According to MACE-MPA-0 (machine-learned potential), TiZr2HfSe8 in #111 has an E_f of -1.02 eV per atom. At the rev-vdW-DF2 level, Sn4S3Se in #44 shows an E_f of -0.55 eV per atom. At the GGA-PBEsol level, GeBi2Te4 in #166 shows an E_f of -0.04 eV per atom. In the lab, it shows a formation enthalpy of -149.8 kJ/mol (298 K, EMF). According to GGA-PBEsol, SrO in P63/mmc (started as wurtzite) has an E_f of -2.76 eV per atom. Experimentally, SrO (rock salt, Fm-3m) has a formation enthalpy of -141 kcal/mol. At the r2SCAN+rVV10 level, MoW3S7Se in #156 (remark: doubtful: it includes the strain energy of another functional's geometry) shows an E_f of -0.94 eV per atom. According to PET-OMat-S+D3(BJ) (machine-learned potential), Cs5SrCaP3 in I-4m2 has an E_f of -0.48 eV per atom. According to GGA-PBEsol, LaSbRu2O6 in R32 has an E_f of -1.58 eV per atom. According to GGA-PBE, In3B2As2Sb3 in R3m has an E_f of 0.43 eV per atom. According to PET-MAD-S 1.6 (machine-learned potential), TiVSi4 in F222 has an E_f of -0.48 eV per atom. At the MACE-MPA-0+D3(BJ) (machine-learned potential) level, LiH2N in #70 shows an E_f of -0.65 eV per atom. In experiments on LiH2N (I-4), the formation enthalpy is -0.4651 eV/atom (powder, 298.15 K, National Bureau of Standards selected thermochemical value). According to GGA-PBE, SnMn3P in #166 has an E_f of 0.03 eV per atom. At the GGA-PBEsol level, Hf5InN6 in C2/m shows an E_f of -1.52 eV per atom. According to r²SCAN, ScAlSiO in R-3m has an E_f of -1.57 eV per atom. At the r2SCAN+D3(BJ) level, Janus SnSSe in P3m1 shows an E_f of -0.51 eV per atom. According to r²SCAN, SnHfSr2O6 in #87 has an E_f of -3.14 eV per atom. According to GGA-PBE, In2Zn3Pt3 in #25 has an E_f of -0.32 eV per atom. According to DFT-LDA, Zr6C5N in #12 has an E_f of -1.16 eV per atom. At the SevenNet-0 (machine-learned potential) level, NbTaNa2O6 in #123 shows an E_f of -2.55 eV per atom. According to PBE+U, V2HoRb3O8 in #164 has an E_f of -2.73 eV per atom. At the GGA-PBEsol level, Pt2Al3 in #164 (remark: doubtful: it includes the strain energy of another functional's geometry) shows an E_f of -0.99 eV per atom. In the lab, Pt2Al3 (P-3m1) shows a formation enthalpy of -475 kJ/mol (quoted from the de Boer and Pretorius compilations). At the SevenNet-l3i5 (machine-learned potential) level, CrHf2N3 in #164 shows an E_f of -1.33 eV per atom. At the DFT-LDA level, SiSn in #216 shows an E_f of 0.15 eV per atom. At the PET-MAD-S 1.6+D3(BJ) (machine-learned potential) level, ScYN2 in #12 shows an E_f of -2.13 eV per atom. At the MACE-MPA-0 (machine-learned potential) level, Zr2HfN3 in #11 shows an E_f of -1.78 eV per atom. At the AM05 level, PtCo3Si4 in R3 (remark: doubtful: it includes the strain energy of another functional's geometry) shows an E_f of -0.64 eV per atom. According to DFT-LDA, Ba2PbSnO6 in P4/mmm (remark: doubtful: it includes the strain energy of another functional's geometry) has an E_f of -2.31 eV per atom. According to PBE+U, NiBa2TeO6 in #166 has an E_f of -2.31 eV per atom. According to GGA-PBE, molybdenum monocarbide (MoC) in #194 has an E_f of -0.04 eV per atom. As measured, MoC (phase not stated) has a formation enthalpy of -2 kcal/mol (298 K). According to GGA-PBEsol, Y2MgO4 in #139 has an E_f of -3.22 eV per atom. According to PBE+D3, GaInTe2 in #160 has an E_f of -0.45 eV per atom. At the WC level, GeSiCSn in #156 (remark: doubtful: it includes the strain energy of another functional's geometry) shows an E_f of 0.51 eV per atom. At the GGA-PBEsol level, rock salt indium nitride in #225 shows an E_f of 0.12 eV per atom. Experimentally, InN (P63mc) has a formation enthalpy of -4.8 kcal/mol (298 K).